compound, symmetry, case, lab value, functional, remark, result
YInO3, Pnma, "(100) surface, 11.6 Å film", -, HISS, -, EA 3.14 eV
Pt₂ZnGe₂, No. 164, "(11-20) facet, 8.6-Å-thick slab", -, LDA (VWN), -, density of electronic states g(E) within roughly 0.2 eV on either side of the Fermi level 0.312 states/eV per atom
Os₂B₃, No. 194, "(10-10) facet, 7.6-Å-thick slab", -, LDA, doubtful: it includes the strain energy of another functional's geometry, specific surface energy 2.99 J/m2
FeSb2, Pnnm, "(001) surface, 4.7 Å film", -, PBEsol, -, specific surface energy 1.04 J/m2
Mg₂Rh₂Al, No. 127, "(100) facet, 6.3-Å-thick slab", -, PBEsol, -, calculated energy band gap 0.00 eV
Sr₂PtZn, No. 11, "(100) facet, 11.5-Å-thick slab", -, r2SCAN, -, E_vac − E_F 3.06 eV
MgPb₂S₂Se, No. 156, "(11-20) facet, 6.1-Å-thick slab", -, r2SCAN+rVV10, -, E_vac − E_VBM 4.85 eV
HfTi5NbN7, Imm2, -, -, PBEsol, -, K_0 298 GPa
cesium tetraiodoferrate(III) (CsFeI₄), No. 14, "substitutional tellurium impurity at the iodine site (Te_I) (site 4 of 4), 1 of 16 replaced", -, r2SCAN+rVV10, not the ground state, net magnetic moment of the simulation cell (spin only) 19 Bohr magnetons; largest local magnetic moment (spin contribution) 3.717 Bohr magnetons
MgLaSn, P4/nmm, "neutral Mg-on-Sn antisite, 24-atom cell", -, optB88-vdW, -, density of electronic states g(E) within roughly 0.4 eV on either side of the Fermi level 0.786 states/eV per atom
Pd₃Au₃Ga₂, No. 189, "substitutional lithium impurity at the palladium site (Li_Pd), 1 of 9 replaced", -, r2SCAN, -, density of electronic states g(E) within roughly 0.4 eV on either side of the Fermi level 0.352 states/eV per atom
VHfTaC₃, No. 156, "neutral antisite tantalum on the vanadium sublattice (Ta_V) (site 2 of 2), calculated in a cell of 48 atoms", -, PBEsol, -, density of electronic states g(E) within roughly 0.4 eV on either side of the Fermi level 0.337 states/eV per atom
Sr2AgCu3P4, P-4m2, "neutral Cu-on-P antisite (site 1 of 3), 30-atom cell", -, r2SCAN, -, mean outward NN displacement Δr around the defect 0.122 angstrom; displacement d_max of the most displaced host atom 0.352 angstrom
MnFePdNi, P3m1, "Pt substituting for Ni, 25% Pt", -, PBEsol+DMFT, -, largest persistent d-electron local moment in the paramagnet 1.126 Bohr magnetons; maximum short-time (τ = 0) d-shell moment 2.442 Bohr magnetons
ZrS2, Fd-3m, -, "ZrS2 (P-3m1): bulk modulus = 32.7 GPa (powder, synchrotron XRD without pressure medium)", PET-OMAD-S (machine-learned potential), -, K_0 43 GPa
Sr₂InAs₂, No. 9, "neutral indium vacancy defect (Vac_In), calculated in a cell of 30 atoms", -, HSE06, -, density of electronic states g(E) within roughly 0.4 eV on either side of the Fermi level 0.144 states/eV per atom